Simulation summary

With DFT-LDA, we obtain for Ag1 C2 Rb1 in P42/mmc, tetragonal (remark: without LO-TO splitting) a highest zone-center phonon of 2025 cm-1. Experiment gives Ag1 C2 Rb1 (P4/mmm) a highest zone-centre phonon of 1961 cm⁻¹ (powder, Raman).
With SevenNet-l3i5+D3(BJ) (machine-learned potential), we obtain for uranyl chloride (UO2Cl2) in R-3m, rhombohedral (remark: without LO-TO splitting) a highest zone-center phonon of 954 cm-1.
With HSE06 hybrid DFT, we obtain for Al1 Sc5 Zn4 in P4/mmm, tetragonal (remark: without LO-TO splitting) a highest zone-center phonon of 282 cm-1.
Calculations on Al2 Fe5 in R-3m, rhombohedral with EAM (force field) (remark: without LO-TO splitting) yield a highest zone-center phonon of 352 cm-1.
With DFT (PBEsol), we obtain for half-Heusler MgCuSb (+3% isotropic strain within the (001) plane) (remark: without LO-TO splitting) a highest zone-center phonon of 233 cm-1.
With rVV10, we obtain for Cl3 F3 Si1 Sn1 in C2/m, monoclinic (remark: without LO-TO splitting) a highest zone-center phonon of 586 cm-1.
With HSE06 hybrid DFT, we obtain for Au2 Cu1 Ga1 in P4/mmm, tetragonal (remark: without LO-TO splitting) a highest zone-center phonon of 163 cm-1.
Calculations on Co2 Mn1 Se4 in C2/m, monoclinic with SevenNet-l3i5 (machine-learned potential) (remark: without LO-TO splitting) yield a highest zone-center phonon of 265 cm-1.
Calculations on MgHg3Se3Te in Amm2 with r2SCAN meta-GGA (remark: without LO-TO splitting) yield a highest zone-center phonon of 249 cm-1.
With PET-OMAD-S+D3(BJ) (machine-learned potential), we obtain for C24H18N6 in P-1 (at 1 GPa) (remark: without LO-TO splitting) a highest zone-center phonon of 3110 cm-1.
Calculations on F6 Ge1 Pd1 in R-3m, rhombohedral with DFT (PBEsol) (remark: without LO-TO splitting) yield a highest zone-center phonon of 586 cm-1.
With SevenNet-l3i5 (machine-learned potential), we obtain for Cr1 Mn2 Si1 in I4/mmm, tetragonal (remark: doubtful: it relaxed to a cell whose proportions differ from the given one's by over 8%; without LO-TO splitting) a highest zone-center phonon of 354 cm-1.
With PET-OMat-S (machine-learned potential), we obtain for Np2 Rh2 Zn1 in P4/mbm, tetragonal (remark: without LO-TO splitting) a highest zone-center phonon of 154 cm-1.
Calculations on Cs1 Na2 P1 in R-3m, rhombohedral with DFT (PBEsol) (remark: without LO-TO splitting) yield a highest zone-center phonon of 220 cm-1.
Calculations on ReNi4 in I4/m with DFT (PBEsol) (remark: without LO-TO splitting) yield a highest zone-center phonon of 286 cm-1.
Calculations on Pb2HgTe3 in Immm with MACE-MPA-0 (machine-learned potential) (remark: without LO-TO splitting) yield a highest zone-center phonon of 96 cm-1.
With DFT (PBEsol), we obtain for As3 B3 In1 Sb1 in P1, triclinic (remark: without LO-TO splitting) a highest zone-center phonon of 643 cm-1.
With PET-OMAD-S (machine-learned potential), we obtain for C3 Pb7 Si2 in P3m1, trigonal (remark: without LO-TO splitting) a highest zone-center phonon of 631 cm-1.
Calculations on NaHTe in P4/nmm with rev-vdW-DF2 (remark: without LO-TO splitting) yield a highest zone-center phonon of 1956 cm-1.
Calculations on Fe2 Ni5 V1 in I4/mmm, tetragonal with PET-OMat-S (machine-learned potential) (remark: without LO-TO splitting) yield a highest zone-center phonon of 294 cm-1.
Calculations on Mg1 O2 Zn1 in P3m1, trigonal with DFT (PBEsol) (remark: without LO-TO splitting) yield a highest zone-center phonon of 535 cm-1.
With r²SCAN+D3(BJ), we obtain for C10H16O5 in P1, triclinic (at p = 1 GPa) (remark: without LO-TO splitting) a highest zone-center phonon of 3484 cm-1.
Calculations on O6 Pb2 Ti1 W1 in C2/m, monoclinic with PET-OMat-S (machine-learned potential) (remark: without LO-TO splitting) yield a highest zone-center phonon of 722 cm-1.
With HSE06 hybrid DFT, we obtain for Al6 Ba1 Mn1 in P4/mmm, tetragonal (remark: doubtful: it relaxed to a cell whose proportions differ from the given one's by over 8%; without LO-TO splitting) a highest zone-center phonon of 349 cm-1.
Calculations on Bi4 Cd1 Pd3 Sr2 in P-4m2, tetragonal with PET-MAD-S 1.6 (machine-learned potential) (remark: without LO-TO splitting) yield a highest zone-center phonon of 160 cm-1.
With PET-OMat-S (machine-learned potential), we obtain for Al1 Co2 Cu1 in P4/mmm, tetragonal (remark: without LO-TO splitting) a highest zone-center phonon of 328 cm-1.
Calculations on Fe4 Ni1 Pd4 in I4/mmm, tetragonal with EAM (force field) (remark: without LO-TO splitting) yield a highest zone-center phonon of 237 cm-1.
Calculations on C4H12Br4CuN2 in C2/c (at 6 GPa) with SevenNet-0+D3(BJ) (machine-learned potential) (remark: doubtful: it relaxed to a cell whose proportions differ from the given one's by over 8%; without LO-TO splitting) yield a highest zone-center phonon of 3081 cm-1.
With PET-MAD-S 1.6 (machine-learned potential), we obtain for Ag1 Ba1 Cu1 Pb2 in P4/nmm, tetragonal (remark: without LO-TO splitting) a highest zone-center phonon of 152 cm-1.
Calculations on Co1 Sc1 Ta1 in P4/nbm, tetragonal with MACE-MPA-0 (machine-learned potential) (remark: without LO-TO splitting) yield a highest zone-center phonon of 224 cm-1.
With r2SCAN meta-GGA, we obtain for Ba1 Sn5 in P6/mmm, hexagonal (remark: without LO-TO splitting) a highest zone-center phonon of 135 cm-1.
With SevenNet-l3i5 (machine-learned potential), we obtain for Ba4 Br5 Sb1 in C2/m, monoclinic (remark: without LO-TO splitting) a highest zone-center phonon of 110 cm-1.